Calculated properties

Within GGA-PBEsol, NbGe (P213) is found to have an atomic volume of 16.6 Å³/atom. Within r²SCAN, CsPrZnTe3 (Cmcm) is found to have an atomic volume of 39.0 Å³/atom. Experimentally, it has a volume of 37.15 Å³/atom (153 K, diffraction). Within r²SCAN, Cu2CdSnTe3Se (Cm) is found to have an atomic volume of 28.8 Å³/atom. Within r²SCAN, Mg7NbO6(O2)5 (R3) is found to have an atomic volume of 10.0 Å³/atom. Ta8W (I4/mmm) was studied in GGA-PBEsol, where its atomic volume equals 17.4 Å³/atom. PdSi15B8P8 (C2) was studied in r²SCAN, where its atomic volume equals 15.3 Å³/atom. Within r²SCAN+rVV10, SrCu2GeSe4 (Ama2) is found to have an atomic volume of 23.5 Å³/atom. Within r²SCAN, La17Sn6ReO36 (P1) is found to have an atomic volume of 17.5 Å³/atom. BSe (R-3m) was studied in rev-vdW-DF2, where its atomic volume equals 16.3 Å³/atom. Within r²SCAN, Cu(BF4)F (C2/c) is found to have an atomic volume of 12.2 Å³/atom. ZrIrIn (P-62m) was studied in r²SCAN+rVV10, where its atomic volume equals 18.7 Å³/atom. Within r²SCAN, SrAu2As4 (Fddd) is found to have an atomic volume of 25.1 Å³/atom.